First-principles data

ordered ZnSe0.5Te0.5 (P3m1, No. 156), under biaxial strain of -1% in the (10-10) plane; Stillinger-Weber (force field); atomic volume: 25.3 Å^3/atom
Ca2 O6 Pb1 Ti1 (P4/mmm, No. 123), at the lattice parameters of Sr2TiPbO6; GGA-PBEsol; average nearest-neighbor distance ⟨dNN⟩: 2.127 Å; average Ca-site bond length (12 nearest neighbors): 2.881 Å
zinc-blende InP (F-43m, No. 216); GGA-PBEsol; mass density: 4.768 g cm⁻³; average nearest-neighbor distance ⟨dNN⟩: 2.545 Å; a-axis lattice constant: 5.878 Å; average In-site bond length (4 nearest neighbors): 2.545 Å; vs measured: density = 4.8 g/cm³ (zincblende), a = 5.869 Å (cubic)
Al3 Ga1 In2 N6 (Cm, No. 8), -3.6% biaxial (001) strain at constant perpendicular cell length; MACE-MPA-0 (machine-learned potential); strain energy Es: 40.72 meV/atom; average in-plane stress (σxx + σyy)/2 (tensile > 0): -15.69 GPa
Cu3 Li1 (I4/mmm, No. 139); rSCAN; electronic density of states near the Fermi level (within about 0.2 eV): 0.287 states/eV per atom; Fermi-surface average of vF: 9.379 10⁵ m/s
In1 Te1 (P63/mmc, No. 194); PET-OMat-S+D3(BJ) (machine-learned potential); bulk modulus B: 25 GPa; vs measured: In1 Te1 (I4/mcm): bulk modulus = 28.7 GPa (high-pressure diffraction)
ordered Cd0.25Zn0.75S0.5Te0.5 (Cmm2, No. 35), +1.5% [001] uniaxial strain; Stillinger-Weber (force field); atomic volume: 25.4 Å^3/atom
Sb2 Se2 Te1 (R-3m, No. 166), under biaxial strain of +2% in the (0001) plane; HSE06@PBE; theoretical lowest direct bandgap: 0.416 eV
Ni1 Ru1 Ti2 (P4/mmm, No. 123), at 6 GPa; rSCAN; theoretical band gap: 0.00 eV
SbScSe2Te, sheet; GGA-PBEsol (remark: without LO-TO splitting); ω_max(Γ): 255 cm^-1
Fe1 K1 Te2 (C2/c, No. 15), under biaxial strain of +3% in the (010) plane; GGA-PBEsol; magnetic moment per atom: 0.00 μ_B/atom
Cd1 Se2 Si1 (P-6m2, No. 187), -3% [0001] uniaxial strain; LDA; theoretical band gap: 0.00 eV